First-principles data

Formula & Space group & System & experiment & Functional & Remark & Volume per atom [Å³/atom] \\
\hline
C4N5Se3 & P-1 & at 4.5 gigapascals & - & rVV10 & - & 12.7 \\
Ti & P6/mmm & +0.5% uniaxial strain along [0001] & unstrained Ti (P63/mmc): volume 17.66 Å³/atom (diffraction) & MEAM (force field) & - & 17.5 \\
TiNb2Sn & P42/mmc & - & - & r2SCAN & - & 18.4 \\
LaZn2GeP & Cmcm & - & - & MACE-MPA-0 (machine-learned potential) & - & 20.8 \\
beta-WB & Cmcm & - & WB (I41/amd): volume 10.27 Å³/atom (diffraction) & HISS+SOC & - & 10.2 \\
pavonite (AgBi3S5) & - & - & volume 24.56 Å³/atom (293 K, diffraction) & PET-MAD-S 1.6 (machine-learned potential) & - & 25.2 \\
NbCoSn & P-62m & - & NbCoSn (F-43m): volume 17.53 Å³/atom (diffraction) & r2SCAN & - & 16.2 \\
HfFePd6 & P4/mmm & -1.6% biaxial strain in the (001) plane & - & PBEsol & - & 14.5 \\
Mg2Hg2ZnTe5 & I-4m2 & +2% biaxial strain in the (001) plane & - & PBEsol & - & 33.2 \\
PbTe2 & I4/mcm & - & - & LDA & - & 31.9 \\
In6N3PAs2 & P3m1 & ordering with P3m1 symmetry, 0% of pairs unlike & - & PBEsol & - & 20.8 \\
V2MoO8 & Cmm2 & - & volume 13.18 Å³/atom (diffraction) & PBEsol & - & 12.8 \\
Ga2TeSe & Ima2 & - & - & PET-MAD-S 1.6 (machine-learned potential) & - & 26.7 \\
CaAg2Ga3 & P6/mmm & - & - & PET-OMAD-S (machine-learned potential) & - & 18.7 \\
β-MnO2 & P4_2/mnm & - & volume 9.30 Å³/atom (diffraction) & PBEsol & - & 9.0 \\
MgPb2S2Se & I4mm & - & - & vdW-DF3-opt2 & - & 25.1 \\
WSi & P2_13 & +1.5% [111] uniaxial strain & - & PET-MAD-S 1.6 (machine-learned potential) & - & 14.3 \\
InGa3Al4N8 & P3m1 & +0.75% [0001] uniaxial strain & - & r2SCAN & - & 11.4 \\
In2F3 & C2/m & -0.75% biaxial strain parallel to (001) & - & r2SCAN & - & 17.8 \\
TaRh & P2_1/m & - & - & HSE06 & - & 15.7 \\
Cr3Sn & Pm-3n & - & - & r²SCAN-L & - & 13.5 \\
Mn3Si & Fm-3m & +1% [111] uniaxial strain & unstrained Mn3Si (Fm-3m): volume 11.67 Å³/atom (diffraction) & PBEsol & doubtful & 10.8 \\
YbRu2O4 & P2/m & - & - & PBEsol & - & 12.1 \\
Hf6CrSn2 & P-62m & +1.2% biaxial strain in the (10-10) plane & - & PBEsol & - & 20.5 \\
PdAg2Sn4 & C2/m & - & - & rev-vdW-DF2 & - & 23.7 \\
Ti4VIn3 & I4/mmm & +3% [100] uniaxial strain & - & PET-OMAD-S (machine-learned potential) & - & 17.6 \\
ZrSi2 & P6_422 & - & ZrSi2 (Cmcm): volume 16.79 Å³/atom (diffraction) & PBEsol & - & 16.3 \\
epsilon-TeI4 & - & +1.5% [001] uniaxial strain & - & rev-vdW-DF2 & - & 42.0 \\
Cu2CdGeSe2Te2 & P1 & ordering with P1 symmetry, 50% of pairs unlike & - & PET-MAD-S 1.6 (machine-learned potential) & - & 26.1 \\
FePd6Ni2 & Fmmm & -1.2% biaxial strain parallel to (001) & - & PET-OMat-S (machine-learned potential) & - & 13.9 \\
CoSnO3 & R-3 & - & - & PET-OMat-S (machine-learned potential) & - & 11.8 \\
YOI & R-3m & - & - & LDA & - & 22.2 \\